Ti2WIn (space group P4/mmm), ε_[110] = +2%, uniaxial
functional: DFT (PBEsol)
calculated band gap: 0.00 eV

barium aluminum tantalate (space group P4/mmm)
functional: DFT (r2SCAN)
formation energy: -3.29 eV per atom

Pb2Ag2SeTeF2 (space group P4mm)
functional: PBE0
remark: without LO-TO splitting
highest zone-center phonon frequency: 241 cm⁻¹

strontium orthostannate (space group Pbam)
functional: hybrid DFT (HSE06)
calculated smallest direct gap: 4.206 eV
experimental value: Sr2SnO4 (Cmce): optical gap 4.6 eV (roughly, at an unstated temperature, by optical absorption)

SrNi2As2 (space group I4/mmm), (100) in-plane biaxial strain of +3%, no out-of-plane cell relaxation
functional: WC
calculated band gap: 0.00 eV
experimental value: unstrained SrNi2As2 (I4/mmm): band gap 0 eV (a metal, no gap)

indium disilicate (space group P21/c)
functional: hybrid DFT (HSE06)
mean distance from Si to its 4 nearest neighbours: 1.624 Å

Cu4Ta3NbO12 (space group C2)
functional: MACE-MPA-0 (machine-learned potential)
shear modulus (Hill average): 24.41 GPa
Young's modulus (Hill average): 64.10 GPa
highest zone-centre vibration of the computed cell: 874.6 cm⁻¹
energy of mixing from CuNbO3 and CuTaO3 in the C2/m structure: 1.932 meV/atom
Poisson's ratio (Hill average): 0.313
longitudinal speed of sound in a polycrystal: 3.816 km/s

Lu7InO12 (space group Pm)
functional: DFT (r2SCAN)
volume: 12.0 Å³ per atom

Al2Ir (space group Pmmm), lattice fixed to that of Al2Cu
functional: r2SCAN-L
remark: doubtful: it relaxed to a cell whose proportions differ from the given one's by over 8%
calculated band gap: 0.00 eV

BaSrPdAg (space group F-43m)
functional: DFT (r2SCAN)
resistivity at 300 K: 28.1 μΩ cm

ScAgSSe (space group R3m)
functional: DFT (PBEsol)
remark: without LO-TO splitting
highest zone-center phonon frequency: 345 cm⁻¹

CdAlSbTe (space group R3m)
functional: PET-OMAD-S (machine-learned potential)
volume: 31.4 Å³ per atom

C49 titanium disilicide (space group Cmcm)
functional: r2SCAN+SOC
density of states within about 0.2 eV of the Fermi level: 0.248 states/eV per atom

Zr6Ti4CuAg (space group I4/mmm)
functional: DFT (PBEsol)
lowest optical phonon at the zone centre (negative if imaginary): 77.59 cm⁻¹

Ti2MnFeRu4 (space group I4/mmm)
functional: hybrid DFT (HSE06)
formation energy: -0.54 eV per atom

LiBGeO4 (space group I-4), lattice fixed to that of LiBSiO4
functional: hybrid DFT (HSE06)
calculated smallest direct gap: 7.357 eV

Bi4As2Se3 (space group P-3m1), ε_[1-100] = -2%, uniaxial
functional: rVV10
lowest optical phonon at the zone centre (negative if imaginary): -27.09 cm⁻¹

zinc indium selenide (space group P-42m), -1% equibiaxial strain in (001)
functional: vdW-DF3-opt1
energy relative to the unstrained cell: 1.003 meV/atom
mean in-plane stress, positive in tension: -0.525 GPa

Ca2DyO3 (space group P-3m1)
functional: DFT (PBEsol)
density: 5.930 g/cm³
mean distance to the nearest neighbour: 2.378 Å
lattice constant a: 3.357 Å
lattice constant c: 8.337 Å
mean distance from the Dy site to its 6 nearest neighbours: 2.385 Å

SrAuCuSi2 (space group I-4m2)
functional: hybrid DFT (HSE06)
density of states within about 0.2 eV of the Fermi level: 0.264 states/eV per atom
shear modulus (Hill average): 52.52 GPa
Young's modulus (Hill average): 132.0 GPa
elastic constant C11: 159.9 GPa
elastic constant C12: 31.16 GPa
elastic constant C13: 68.76 GPa

Sr2Ga2Al2TeS7 (space group Cm), ε_[100] = -1.2%, uniaxial
functional: DFT (PBEsol)
static dielectric constant: 9.9

Sn2Te3 (space group C2/m)
functional: DFT (LDA)
density of states within about 0.4 eV of the Fermi level: 0.428 states/eV per atom

La3Lu3Bi2O6 (space group Cm)
functional: DD-RSH-CAM+SOC
calculated band gap: 0.56 eV

Ti2Ru3Sn (space group P-3m1)
functional: DFT (r2SCAN)
density: 9.544 g/cm³
mean distance to the nearest neighbour: 2.661 Å
lattice constant a: 4.380 Å
lattice constant c: 5.422 Å
mean distance from the Ti site to its 8 nearest neighbours: 2.681 Å

CaMn2As2 (space group P-3m1), (0001) in-plane biaxial strain of +3%, no out-of-plane cell relaxation
functional: DFT (r2SCAN)
remark: not the ground state
mean distance to the nearest neighbour: 2.757 Å
shortest distance from Mn to its first shell of neighbours: 2.665 Å
longest distance from Mn to its first shell of neighbours: 2.677 Å

Be2Cd2ZnHgS6 (space group Cm), applied [100]–[010] shear of +1.5%
functional: DFT (PBEsol)
remark: without LO-TO splitting
highest zone-center phonon frequency: 599 cm⁻¹

TaS2H (space group R3m)
functional: optB88-vdW
remark: without LO-TO splitting
highest zone-center phonon frequency: 1439 cm⁻¹

Cd3ZnTe4 (space group Amm2), ε_[100] = -3%, uniaxial
functional: hybrid DFT (HSE06)
calculated smallest direct gap: 1.442 eV
energy relative to the unstrained cell: 4.460 meV/atom
uniaxial stress, positive in tension: -1.419 GPa

Rb2MgI3Cl (space group Immm)
functional: DFT (LDA)
remark: doubtful
hole mass (harmonic mean over directions): 1.056 m_e

Ti2IrSi3 (space group P4/mmm)
functional: PET-OMat-S (machine-learned potential)
elastic constant C44: 61.00 GPa
Poisson's ratio (Hill average): 0.403
longitudinal speed of sound in a polycrystal: 5.302 km/s
transverse speed of sound in a polycrystal: 2.139 km/s
elastic Debye temperature: 297.5 K

Sr6S5Se (space group C2/m)
functional: PET-MAD-S 1.6 (machine-learned potential)
lowest optical phonon at the zone centre (negative if imaginary): 97.06 cm⁻¹
mean lattice thermal conductivity at 300 K: 7.103 W/(m K)
mean lattice thermal conductivity at 300 K with a single isotope of each element: 7.163 W/(m K)

InAlWO6 (space group P-31c)
functional: DFT (LDA)
mean electronic relative permittivity: 5.111
long-wavelength refractive index (mean over directions): 2.261
birefringence (extraordinary less ordinary index): -0.116